{"compound": "hexagonal Ge3Si3N8", "space_group": "P-6, hexagonal", "system": "+1.6% biaxial strain parallel to (0001), zero out-of-plane strain", "method": "HSE06@PBE", "calculated band gap [eV]": 4.34}
{"compound": "WMo2SnTe8", "system": "two-dimensional crystal", "method": "DFT-LDA", "remark": "doubtful", "work function [eV]": 4.82}
{"compound": "orthorhombic Sc2ZrAs2S2", "space_group": "Pmmm, orthorhombic", "system": "-1.5% (010) biaxial strain", "method": "rSCAN", "density of states within about 0.2 eV of the Fermi level [states/eV per atom]": 0.360}
{"compound": "monoclinic VMoSi4", "space_group": "C2/m, monoclinic", "method": "SevenNet-0 (machine-learned potential)", "bulk modulus [GPa]": 201}
{"compound": "ZrTi2", "space_group": "P6/mmm", "system": "+1% biaxial strain in the (0001) plane", "method": "SevenNet-0 (machine-learned potential)", "lowest optical phonon at the zone centre (negative if imaginary) [cm⁻¹]": -56.70}
{"compound": "trigonal HfTa2N3", "space_group": "P-3m1, trigonal", "system": "fixed HfZr2N3 cell", "method": "r²SCAN", "density of states within about 0.2 eV of the Fermi level [states/eV per atom]": 0.398}
{"compound": "alpha-Ga4GeO8", "system": "under 6 GPa", "method": "HSE06@PBE", "calculated band gap [eV]": 4.07}
{"compound": "trigonal Ti2S3Se", "space_group": "P-3m1, trigonal", "method": "PBE+D3(BJ)", "density of states within about 0.4 eV of the Fermi level [states/eV per atom]": 0.260}
{"compound": "tetragonal Be12Ti", "space_group": "I4/mmm, tetragonal", "system": "+2.25% (100) biaxial strain", "method": "MACE-MPA-0 (machine-learned potential)", "energy relative to the unstrained cell [meV/atom]": 9.114, "mean in-plane stress, positive in tension [GPa]": 7.347}
{"compound": "rhombohedral LaFeO3", "space_group": "R-3c, rhombohedral", "system": "spins antiparallel between neighbouring (0001) planes", "method": "optB86b-vdW", "net magnetic moment [μB/atom]": 0.00, "measured": "LaFeO3 (orthorhombic perovskite, Pnma): saturation moment per atom = 0.0088 μB (single crystal, in a saturating field, weak ferromagnetic moment of canted antiferromagnet)"}
{"compound": "tetragonal Y2GaN3", "space_group": "I4/mmm, tetragonal", "method": "r²SCAN", "calculated band gap [eV]": 1.16}
{"compound": "rhombohedral Co2PtNi2", "space_group": "R-3m, rhombohedral", "system": "-0.8% (0001) biaxial strain", "method": "PET-OMat-S (machine-learned potential)", "energy relative to the unstrained cell [meV/atom]": 2.222, "mean in-plane stress, positive in tension [GPa]": -3.751}
{"compound": "BN", "space_group": "P-6m2", "system": "-1.5% biaxial strain in the (0001) plane", "method": "rev-vdW-DF2", "volume [Å³/atom]": 8.6, "measured": "unstrained BN (F-43m): volume = 5.91 Å³/atom (diffraction)"}
{"compound": "MoSSe", "space_group": "P3m1", "method": "PET-MAD-S 1.6+D3(BJ) (machine-learned potential)", "formation energy [eV/atom]": -0.90}
{"compound": "SnSe", "system": "sheet, +2.25% biaxial strain in its plane", "method": "DFT-LDA", "energy relative to the unstrained cell [meV/atom]": 8.927, "mean in-plane stress, positive in tension [N/m]": 1.323}
{"compound": "GeSi3O8", "space_group": "C2", "system": "-1.6% uniaxial strain along [010]", "method": "r²SCAN", "calculated band gap [eV]": 5.57}
{"compound": "orthorhombic Ag7Cu5Sn3Sb", "space_group": "Pmm2, orthorhombic", "system": "shear strain of +1.12% between the [001] and [010] directions", "method": "GGA-PBE", "density of states within about 0.4 eV of the Fermi level [states/eV per atom]": 0.269, "energy relative to the unstrained cell [meV/atom]": 0.084, "shear stress [GPa]": 0.148}
{"compound": "monoclinic Pt3PdGeSi3", "space_group": "Pm, monoclinic", "system": "+0.5% (010) biaxial strain", "method": "rev-vdW-DF2", "density of states within about 0.2 eV of the Fermi level [states/eV per atom]": 0.256, "energy relative to the unstrained cell [meV/atom]": 0.509, "mean in-plane stress, positive in tension [GPa]": 0.994}
{"compound": "monoclinic HfZrTa2S8", "space_group": "P2/m, monoclinic", "system": "-1% uniaxial strain parallel to [010]", "method": "PBE+D3(BJ)", "lattice constant a [Å]": 6.021, "lattice constant b [Å]": 3.412, "lattice constant c [Å]": 11.51, "density [g/cm³]": 6.236, "mean distance to the nearest neighbour [Å]": 2.480, "shortest distance from S to its first shell of neighbours [Å]": 2.466}
{"compound": "TaW4", "space_group": "C2/m", "method": "GGA-PBEsol", "density [g/cm³]": 19.00, "mean distance to the nearest neighbour [Å]": 2.727, "lattice constant a [Å]": 13.08, "lattice constant b [Å]": 4.486, "lattice constant c [Å]": 2.757, "β of the conventional cell [°]": 97.96}
{"compound": "anatase TiO2", "space_group": "I41/amd", "method": "GLLB-SC", "calculated smallest direct gap [eV]": 4.584, "measured": "smallest direct gap = 3.98 eV (anatase, experiment quoted from earlier work)"}
{"compound": "trigonal BaSnCO", "space_group": "P3m1, trigonal", "system": "under 3 GPa", "method": "GGA-PBEsol", "lattice constant a [Å]": 3.726, "lattice constant c [Å]": 6.482, "density [g/cm³]": 6.052, "mean distance to the nearest neighbour [Å]": 2.204, "shortest distance from Ba to its first shell of neighbours [Å]": 2.389, "longest distance from Ba to its first shell of neighbours [Å]": 2.389}
{"compound": "GeSiO4", "space_group": "Cmmm", "system": "+2.4% biaxial strain in the (001) plane", "method": "vdW-DF2", "energy relative to the unstrained cell [meV/atom]": 9.363, "mean in-plane stress, positive in tension [GPa]": 6.236}
{"compound": "InBTeF4", "space_group": "F-43m", "method": "GGA-PBEsol", "volume [Å³/atom]": 15.1}
{"compound": "ScAlO3", "space_group": "R3c", "system": "-3.6% uniaxial strain along [0001], other dimensions held", "method": "WC", "calculated band gap [eV]": 4.60}
{"compound": "FeBr3", "space_group": "R-3", "method": "HSE03", "calculated band gap [eV]": 2.11}
{"compound": "Nb4AsP3", "space_group": "Pmm2", "method": "SevenNet-l3i5 (machine-learned potential)", "remark": "without LO-TO splitting", "highest zone-center phonon frequency [cm-1]": 332}
{"compound": "TaWSe8", "space_group": "P422", "method": "r²SCAN", "formation energy [eV/atom]": -0.37}
{"compound": "GeSi3", "space_group": "Cm", "system": "-3% biaxial strain in the (001) plane", "method": "GGA-PBEsol", "remark": "doubtful", "energy relative to the unstrained cell [meV/atom]": 25.58}
{"compound": "rock-salt AgF", "space_group": "Fm-3m", "system": "-0.5% biaxial strain in the (110) plane", "method": "AM05", "mean Fermi velocity [10⁵ m/s]": 2.105, "energy relative to the unstrained cell [meV/atom]": -0.122, "mean in-plane stress, positive in tension [GPa]": 0.142}
{"compound": "trigonal Mo4S7Se", "space_group": "P3m1, trigonal", "system": "-1.5% biaxial strain parallel to (0001), zero out-of-plane strain", "method": "DFT-LDA", "calculated band gap [eV]": 0.60}
{"compound": "LaTiTaO6", "space_group": "Pna21", "method": "GGA-PBE", "lattice constant a [Å]": 11.10, "lattice constant b [Å]": 5.475, "lattice constant c [Å]": 7.601, "density [g/cm³]": 6.668, "mean distance to the nearest neighbour [Å]": 1.986, "shortest distance from O to its first shell of neighbours [Å]": 1.863}